DFT results

With HSE06, we obtain for Fe1 Ga1 Mn1 Ni4 Si1 in P4/mmm, No. 123 (1 + 1 superlattice) (remark: doubtful: it includes the strain energy of another functional's geometry) a ΔH_f of -0.38 eV atom⁻¹.

With OFR2, we obtain for CaFe2Ni3 in P6/mmm (remark: doubtful: it includes the strain energy of another functional's geometry) a ΔH_f of -0.04 eV atom⁻¹.

Calculations on Al3 Co1 Ni2 Pt1 Ru1 in R3m, No. 160 (2 + 2 superlattice) with PBEsol yield a ΔH_f of -0.52 eV atom⁻¹.

Calculations on Au1 Sn1 U1 in P6_3/mmc, No. 194 with PBEsol yield a ΔH_f of -0.19 eV atom⁻¹.

Calculations on Pb1 Sn1 Zr6 in P-6m2, No. 187 (1 + 1 superlattice) with r2SCAN-L (remark: doubtful: it includes the strain energy of another functional's geometry) yield a ΔH_f of -0.25 eV atom⁻¹.

With r2SCAN, we obtain for MoPt2-type VPt2 in Immm a ΔH_f of -0.60 eV atom⁻¹. When it is measured, the formation enthalpy is -111.6 kJ/mol (direct synthesis calorimetry at 1473 K).

Calculations on AlB2-type TaB2 in P6/mmm with r2SCAN yield a ΔH_f of -0.68 eV atom⁻¹. Measurements on it find a formation enthalpy of -50 kcal/mol (298 K).

Calculations on Cl6 Ge1 Li1 Na1 Pb1 in R3, No. 146 with GAM yield a ΔH_f of -1.34 eV atom⁻¹.

Calculations on Ga1 Si2 Y1 in P4/mmm, No. 123 with TM (remark: doubtful: it includes the strain energy of another functional's geometry) yield a ΔH_f of -0.43 eV atom⁻¹.

With HSE06, we obtain for YLuGe2 in Pmma (1 + 1 superlattice) a ΔH_f of -0.93 eV atom⁻¹.

With r2SCAN-L, we obtain for Ni3 Ti2 in Cmcm, No. 63 (remark: doubtful: it includes the strain energy of another functional's geometry) a ΔH_f of -0.41 eV atom⁻¹.

With SCAN, we obtain for Au1 Pd2 Sn1 in Fm-3m, No. 225 a ΔH_f of -0.38 eV atom⁻¹.

With r2SCAN, we obtain for Ge1 Mg2 O6 Sn1 in C2/m, No. 12 (1 + 1 superlattice) a ΔH_f of -2.22 eV atom⁻¹.

Calculations on S1 Sc2 Te1 in R3m, No. 160 with PBEsol yield a ΔH_f of -1.63 eV atom⁻¹.

Calculations on Ag3 Mg3 Pt2 in R-3m, No. 166 (1 + 1 superlattice) with rSCAN yield a ΔH_f of -0.36 eV atom⁻¹.

Calculations on Al2PSb in R-3m with PBEsol yield a ΔH_f of -0.16 eV atom⁻¹.

With LDA, we obtain for Co3 Pt1 in I4/mmm, No. 139 a ΔH_f of -0.02 eV atom⁻¹.

Calculations on Ta5VAu2 in P-4m2 with rMS-RPBEl (remark: doubtful: it includes the strain energy of another functional's geometry) yield a ΔH_f of -0.12 eV atom⁻¹.

With PET-OMat-S (machine-learned potential), we obtain for Co1 Fe1 Ni1 Pt1 in Pmm2, No. 25 (1 + 1 superlattice) a ΔH_f of -0.15 eV atom⁻¹.

Calculations on W2B3 in Cmcm with PET-OMat-S (machine-learned potential) yield a ΔH_f of -0.20 eV atom⁻¹.

With optB86b-vdW, we obtain for Pt4 V1 in I4/m, No. 87 (remark: doubtful: it includes the strain energy of another functional's geometry) a ΔH_f of -0.37 eV atom⁻¹.

Calculations on Au1 Mg2 Sr1 in Cmcm, No. 63 with LDA (remark: doubtful: it includes the strain energy of another functional's geometry) yield a ΔH_f of -0.50 eV atom⁻¹.

With r2SCAN, we obtain for Au2 Ba1 Si2 Sr1 in P-6m2, No. 187 (3 + 3 superlattice) a ΔH_f of -0.69 eV atom⁻¹.

Calculations on Nb2NiRu in Pmmm (3 + 3 superlattice) with LDA (remark: doubtful: it includes the strain energy of another functional's geometry) yield a ΔH_f of -0.14 eV atom⁻¹.